Computed values

* chalcopyrite silver gallium ditelluride, Be-for-Ga substitution (Be_{Ga}), 1 in 8: DFT-r2SCAN theoretical widest gap near the Fermi level 0.854 eV, theoretical gap between filled and empty levels 0.000 eV [expt.: undoped AgGaTe2 (chalcopyrite, I-42d): band gap = 1.31 eV (300 K, direct)]
* Ti2Pt3Zn in C2/m: r2SCAN+rVV10 magnetic moment 0.14 μB/atom
* tetragonal chromium dibromide (CrBr2) in P42/mnm, tetragonal: DFT-HSE06 (remark: doubtful: it includes the strain energy of another functional's geometry) formation energy -1.19 eV/atom [expt.: CrBr2 (monoclinic, C2/m): formation enthalpy = -72.2 kcal/mol (298 K)]
* tetragonal RuNi4Al5 in P4/mmm, tetragonal, Cd-for-Al substitution (Cd_{Al}) (site 3 of 3), 1 in 20: PET-MAD-S 1.6 (machine-learned potential) substitution energy 1.70 eV
* Sc2FeS4 in I41/amd, Al substituting for Fe, 1 in 4: DFT-PBEsol density of states within about 0.4 eV of the Fermi level 0.434 states/eV per atom, spin polarisation near the Fermi level -89.76 %, net spin moment of the cell 11.12 μB, largest spin moment on one atom 3.078 μB
* CoTe2 in C2/m: DFT-r2SCAN volume 21.9 Å³/atom [expt.: CoTe2 (Pnnm): volume = 21.60 Å³/atom (diffraction)]
* tetragonal InAu7Ge2 in I4/mmm, tetragonal, Ni-for-Au substitution (Ni_{Au}) (4-fold site), 14.3% Ni: DFT-r2SCAN lattice constant a 4.293 Å, mean distance from the doped site to its 4 nearest neighbours 2.501 Å, change in volume per atom -5.112 %
* tetragonal Ba2UMnS4O2 in I4/mmm, tetragonal: SOGGA volume 21.0 Å³/atom
* tetragonal FeRh4 in I4/mmm, tetragonal: HSEsol (remark: not the ground state) density of states within about 0.2 eV of the Fermi level 0.678 states/eV per atom, spin polarisation near the Fermi level -12.77 %, largest spin moment on one atom 3.606 μB
* tetragonal lead monoxide (PbO) in I4/m, tetragonal, Cu-for-Pb substitution (Cu_{Pb}), 1 in 12: DFT-PBEsol net spin moment of the cell 1 μB, largest spin moment on one atom 0.602 μB
* ZrGaAl in Pnma, neutral Zr-on-Ga antisite, 24-atom cell, from the pure elements: DFT-r2SCAN formation energy 3.27 eV
* orthorhombic Cr5Mn in Cmmm, orthorhombic: PET-OMat-S (machine-learned potential) bulk modulus 181 GPa
* FrLuSe2 in R-3m, (11-20) surface, 10.3 Å film: HSE12s theoretical smallest direct gap 2.521 eV
* tetragonal ScHf2Zr4Ti in P4/mmm, tetragonal, neutral Ti self-interstitial (Ti_{i}), 32-atom cell, from the pure elements: DFT-HSE06 (remark: doubtful: it includes the strain energy of another functional's geometry) formation energy 2.45 eV
* rhombohedral Ag4Mn3Te8 in R-3m, rhombohedral: DFT-PBEsol density of states within about 0.4 eV of the Fermi level 0.586 states/eV per atom, spin polarisation near the Fermi level 7.60 %, largest spin moment on one atom 3.386 μB
* trigonal Ga6P5As(10-10) slab in P31m, trigonal, 5.8 Å film: HISS ionization potential 6.30 eV
* hexagonal beryllia (BeO) in P63/m, hexagonal: DFT-HSE06 theoretical band gap 8.34 eV [expt.: BeO (wurtzite, P63mc): band gap = 10.6 eV]
* monoclinic Al6AsSb5(100) slab in C2, monoclinic, 12.9 Å film: mBEEF (remark: doubtful: it includes the strain energy of another functional's geometry) surface energy 0.67 J/m2
* tetragonal RuPt2NiAl4 in I4/mmm, tetragonal, Ag-for-Ni substitution (Ag_{Ni}), 1 in 4: DFT-PBEsol substitution energy 1.11 eV
* B2 PdIn, Nb-for-In substitution (Nb_{In}), 1 in 16: DFT-PBEsol density of states within about 0.4 eV of the Fermi level 0.465 states/eV per atom
* B2 cobalt monoaluminide: DFT-r2SCAN Poisson's ratio (Hill average) 0.216, longitudinal speed of sound in a polycrystal 7.796 km/s, transverse speed of sound in a polycrystal 4.693 km/s, elastic Debye temperature 690.1 K [expt.: Debye temperature = 630 K (calorimetric, adiabatic low-temperature calorimetry)]
* tetragonal VRu3Ge2(101) slab in P4/mmm, tetragonal, 8.5 Å film: HSE12 density of states within about 0.2 eV of the Fermi level 0.288 states/eV per atom, spin polarisation near the Fermi level -4.58 %, largest spin moment on one atom 1.119 μB
* tetragonal MoRh3Al2(110) slab in P4/mmm, tetragonal, 8.1 Å film: r2SCAN-L density of states within about 0.2 eV of the Fermi level 0.626 states/eV per atom
* monoclinic HgZn2Te3(010) slab in Cc, monoclinic, 6.6 Å film: DFT-PBEsol electron affinity 3.75 eV
* tetragonal Ti6CuZn in P4/mmm, tetragonal, neutral Ti-site vacancy (V_{Ti}) (next to 8 Ti and 4 Zn), 32-atom cell, from the pure elements: BEEF-vdW (remark: doubtful: it includes the strain energy of another functional's geometry) formation energy 2.04 eV
* Ba2TiS3Se in Immm, (010) surface, 7.3 Å film: DFT-PBEsol surface energy 0.50 J/m2
* tetragonal Hf2TiTaN in P4/mmm, tetragonal, neutral Ta-site vacancy (V_{Ta}), 40-atom cell: HISS density of states within about 0.4 eV of the Fermi level 0.431 states/eV per atom
* orthorhombic Ti3Sn(110) slab, 10.0 Å film: DFT-HSE06 work function 4.62 eV
* Rh2PtSn in P4/mmm, neutral Rh vacancy, 32-atom cell: DFT-HSE06 density of states within about 0.4 eV of the Fermi level 0.527 states/eV per atom
* tetragonal MgHf2Pd9 in P4/mmm, tetragonal, neutral Pd-site vacancy (V_{Pd}) (site 3 of 4), 24-atom cell: r2SCAN+SOC density of states within about 0.4 eV of the Fermi level 0.430 states/eV per atom
* triclinic Na4CoO4 in P-1, triclinic: RS-DDH (remark: not the ground state) theoretical widest gap near the Fermi level 4.234 eV, theoretical gap between filled and empty levels 4.234 eV, largest spin moment on one atom 3.206 μB
* tetragonal HfZrGa2 in I41md, tetragonal: DFT-r2SCAN (remark: without LO-TO splitting) highest zone-center phonon 257 cm-1